Simulation summary

1. Y$_{2}$C in R$\bar{3}$m, (0001) biaxial strain, ε = -1%: PBEsol calculated bandgap energy 0.0 eV; vs experiment: unstrained Y2C (R-3m): band gap 0 eV (metallic, no gap)
2. α-NaFeO2-type NaInO2 in R-3m, on the lattice of CuInO2: PBEsol calculated bandgap energy 1.1 eV; vs experiment: unstrained NaInO2 (R-3m): band gap 3.9 eV (powder)
3. NbRuPtAl in P4mm: LDA calculated bandgap energy 0.0 eV
4. CuCl in F$\bar{4}$3m, in the unit cell of CuBr: PBEsol0 calculated bandgap energy 2.2 eV; vs experiment: unstrained CuCl (F-43m): band gap 3.4 eV (4 K)
5. K$_{4}$HI$_{3}$ in Pm$\bar{3}$m: HSE06 calculated bandgap energy 4.0 eV
6. Rb2NaRhF6 in Fm-3m: GW (G0W0@PBE) calculated bandgap energy 5.7 eV
7. delta′-NbN in P6$_{3}$/mmc: BLYP calculated bandgap energy 0.0 eV; vs experiment: NbN (Fm-3m): band gap 0 eV (a metal, no gap)
8. Al2AsSb in P-4m2, +1.5% biaxial strain in the (001) plane, other dimensions held: PBE+D3(BJ) calculated bandgap energy 0.7 eV
9. PbMgSe$_{2}$ in R$\bar{3}$m: HSE06@PBE calculated bandgap energy 1.2 eV
10. CsI in Fm-3m: GW (G0W0@PBE) calculated bandgap energy 6.2 eV; vs experiment: CsI (Pm-3m): band gap 6.14 eV (9 K, three-photon spectroscopy)
11. Sc2GaN3 in I4/mmm: PBE calculated bandgap energy 0.4 eV
12. Mg$_{3}$BiSb in C2/m: LAK (remark: doubtful: the gap is so narrow that the bands may be crossed or inverted) calculated bandgap energy 0.1 eV
13. ScInN$_{2}$ in P3m1, (0001) biaxial strain, ε = +2.4%: r2SCAN calculated bandgap energy 1.5 eV
14. T2-MgAl$_{2}$C$_{2}$, uniaxial [11$\bar{2}$0] strain of -1%: PBEsol calculated bandgap energy 1.6 eV
15. rock salt LiF: GW (G0W0@LDA) calculated bandgap energy 14.0 eV; vs experiment: band gap 13.6 eV (direct, at zone centre)
16. CSi3 in P3m1: revPBE calculated bandgap energy 0.0 eV
17. hexagonal diamond Si in P6$_{3}$/mmc, under biaxial strain of +3% in the (0001) plane, other dimensions fixed: PBEsol calculated bandgap energy 0.3 eV; vs experiment: unstrained Si (4-layer polytype, P63/mmc): band gap 1.2 eV (optical transmission)
18. Al2Sn in Fm-3m, on the lattice of Mg2Sn: PBEsol calculated bandgap energy 0.0 eV
19. B2 LuAg: PBE+D3(BJ) calculated bandgap energy 0.0 eV; vs experiment: band gap 0 eV (B2 (CsCl type), a metal, no gap)
20. Ru2IrNi in P-6m2: PBEsol calculated bandgap energy 0.0 eV
21. ScYAl$_{2}$N$_{4}$ in P4mm: GW (G0W0@PBE) calculated bandgap energy 1.2 eV
22. BN in Fmm2: HSE06 calculated bandgap energy 4.7 eV; vs experiment: BN (hexagonal, P63/mmc): band gap 6.5 eV (approximate value)
23. Nb$_{2}$IrCu in Pmm2: r2SCAN+D3(BJ)-ATM calculated bandgap energy 0.0 eV
24. Na$_{2}$Te in Fm$\bar{3}$m, (001) biaxial strain, ε = -2.4%: PBEsol calculated bandgap energy 2.1 eV
25. ZrSiO$_{4}$ in I4$_{1}$/amd: HSE06@PBE calculated bandgap energy 6.9 eV; vs experiment: band gap 6.5 eV (body-centred tetragonal, approximate experimental value)
26. AuBr in Cmcm: LDA calculated bandgap energy 0.0 eV
27. RuAl in R$\bar{3}$m: PBEsol calculated bandgap energy 0.0 eV; vs experiment: RuAl (Pm-3m): band gap 0 eV (metallic, no gap)
28. InAl$_{2}$P$_{2}$As in I$\bar{4}$m2, (001) biaxial strain, ε = +3%: GW (G0W0@PBE) calculated bandgap energy 1.9 eV
29. cubic CaF$_{2}$, (111) biaxial strain, ε = +2%: GW (G0W0@PBE) calculated bandgap energy 10.5 eV; vs experiment: unstrained CaF2 (Fm-3m): band gap 12.0 eV (298 K)
30. cubic antiperovskite Na$_{3}$OCl, (001) biaxial strain, ε = +1%: LDA calculated bandgap energy 2.0 eV
31. In3P2As in P3m1: GW (G0W0@PBEsol) calculated bandgap energy 0.6 eV
32. wurtzite ZnS in P63mc, +3% biaxial strain in the (0001) plane, other dimensions held: GLLB-SC calculated bandgap energy 3.5 eV; vs experiment: unstrained ZnS (2H, P63mc): band gap 3.91 eV (2 K, gap at Gamma)